SrSn4 (Cmcm): theory against experiment

Band gap: calculated: r2SCAN meta-GGA 0.00 eV; DFT-LDA 0.00 eV; DFT (PBEsol) 0.00 eV; HSE06 hybrid DFT 0.00 eV; r²SCAN+SOC 0.00 eV; EV93 0.00 eV; DFT (PBE) 0.00 eV | experiment: 0 eV (a metal, no gap)
Volume: calculated: r2SCAN meta-GGA 29 Å³/atom; PET-MAD-S 1.6 (machine-learned potential) 29.03 Å³/atom; DFT (PBE) 29.57 Å³/atom; DFT (PBEsol) 27.84 Å³/atom; MACE-MPA-0 (machine-learned potential) 29.34 Å³/atom | experiment: 28.32 Å³/atom (293 K, diffraction)
Debye temperature: calculated: r2SCAN meta-GGA 175 K | experiment: 170 K (roughly, from the low-temperature heat capacity, on a single crystal)